NH4K5Zn4Sn5S17 (I-4m2): theory against experiment

Volume. Calculations give 24.76 Å³/atom with r2SCAN+rVV10. In the lab it is 25.66 Å³/atom (293 K, diffraction).